Calculations on TiTa4 [R-3m] with r2SCAN+SOC yield a mean atomic volume of 17.8 Å³/atom.
Calculations on BaZnO2 [Cmcm] (at 15 GPa) with PBEsol yield a lowest zone-center optical phonon frequency (negative if imaginary) of 109.1 cm-1, a directionally averaged lattice thermal conductivity κ_L at 300 K of 8.258 W m⁻¹ K⁻¹ and a mean phonon thermal conductivity κ_ph at 300 K, excluding phonon-isotope scattering of 8.354 W m⁻¹ K⁻¹.
With PBEsol, we obtain for MgTiZnGa [Pmmm] a lowest zone-center optical phonon frequency (negative if imaginary) of 129.0 cm-1, a λ_ep of 0.179 and a mean free path of electrons at 300 K of 11.66 nm.
With PBEsol, we obtain for Ga5AlN6 [Cmmm] (-1% biaxial strain in the (001) plane) a mean atomic volume of 9.1 Å³/atom.
Calculations on HfZr2Ru3 [P4/mmm] with HSE06 yield a DOS near E_F (about ±0.4 eV) of 0.184 states/eV per atom.
With MS1, we obtain for hexagonal TiB2 (-1.5% strain applied along the [11-20] axis) a DOS near E_F (about ±0.2 eV) of 0.133 states/eV per atom, a strain energy of 4.012 meV per atom and a uniaxial stress (tension positive) of -9.997 GPa.
With PBEsol, we obtain for CdSnAsSb [I212121] a shear modulus (VRH average) of 20.08 GPa, a VRH-averaged elastic modulus E of 52.86 GPa, a polycrystalline Poisson's ratio ν (Hill average) of 0.316, a polycrystalline longitudinal elastic wave velocity v_l of 3.613 km s⁻¹, a v_t (polycrystal) of 1.874 km s⁻¹ and a Debye temperature from elastic constants of 198.7 K.
Calculations on PtLiAgSb [F-43m] with LAK yield a computed electronic band gap of 0.00 eV.
With BEEF-vdW, we obtain for CdLaLuSiO6 [R3] a formation energy per atom of -2.74 eV/atom.
With MACE-MPA-0 (machine-learned potential), we obtain for HfWO5 [Amm2] a lowest zone-center optical phonon frequency (negative if imaginary) of -109.8 cm-1.
Measurements on SnCl2 (Pnma) find a volume of 26.49 Å³/atom (diffraction). With PBEsol, we obtain for SnCl2 [P21/m] a mean atomic volume of 28.3 Å³/atom.
Calculations on CsCaP [P4/nmm] with HSE06 yield a computed min. direct gap of 2.651 eV.
With DSH+SOC, we obtain for ordered Cs0.5Rb2.5AuBr2 [C2/m] (biaxially strained by -1.5% in the (001) plane) a computed electronic band gap of 4.77 eV.
With TASK, we obtain for Au2CdSiSe3Te [Cm] (remark: doubtful) a hole effective mass (harmonic mean over directions) of 0.540 m_e.
With LDA, we obtain for Pt5Ag [Cmmm] (at the lattice parameters of Pt5Cu) a DOS near E_F (about ±0.2 eV) of 1.091 states/eV per atom.
Calculations on LaHTe2 [P21/m] with SevenNet-0 (machine-learned potential) (remark: doubtful: it relaxed to a cell whose proportions differ from the given one's by over 8%) yield a bulk modulus of 28 GPa.